First-principles data

Formula  Space group  Case  observed  Method  Remark  Result
Al2AsSb  P-4m2  +1.2% uniaxial deformation along [001]  -  DFT (PBEsol)  -  volume 26 Å³/atom
zinc-blende AlAs  F-43m  -  volume = 22.67 Å³/atom (diffraction)  GFN1-xTB (tight binding)  -  volume 22 Å³/atom
rock-salt burnt lime  Fm-3m  biaxially strained by +2.4% in the (001) plane  unstrained CaO (rocksalt, Fm-3m): band gap = 6.9 eV  GW (G0W0@LDA)  -  calculated band gap 6.0 eV
lanthanum scandium oxide  P-6m2  at 6 GPa  LaScO3 (Pnma) at ambient pressure: band gap = 6.0 eV (onset of optical conductivity)  GW (G0W0@PBE)  -  calculated smallest direct gap 3.428 eV
InAlN2  Pmc21  -  -  DFT (PBEsol)  without LO-TO splitting  highest zone-center phonon frequency 708 cm-1
layered lithium cobalt dioxide  -  biaxially strained by +0.75% in the (0001) plane  unstrained LiCoO2 (R-3m): thermal conductivity = 4 W/(m K) (polycrystal, 280 K, steady-state)  PET-OMAD-S (machine-learned potential)  -  lowest optical phonon at the zone centre (negative if imaginary) 239.1 cm⁻¹; mean lattice thermal conductivity at 300 K 24.48 W/(m K); lattice thermal conductivity across the c axis at 300 K 33.30 W/(m K); lattice thermal conductivity along the c axis at 300 K 6.852 W/(m K); mean lattice thermal conductivity at 300 K with a single isotope of each element 24.94 W/(m K)
InAl2P3  Imm2  in the unit cell of GaAl2P3  -  DFT (PBEsol)  -  mean distance to the nearest neighbour 2.333 Å; mean distance from the In site to its 4 nearest neighbours 2.474 Å
CSi3  P3m1  -  -  GFN1-xTB (tight binding)  -  volume 16 Å³/atom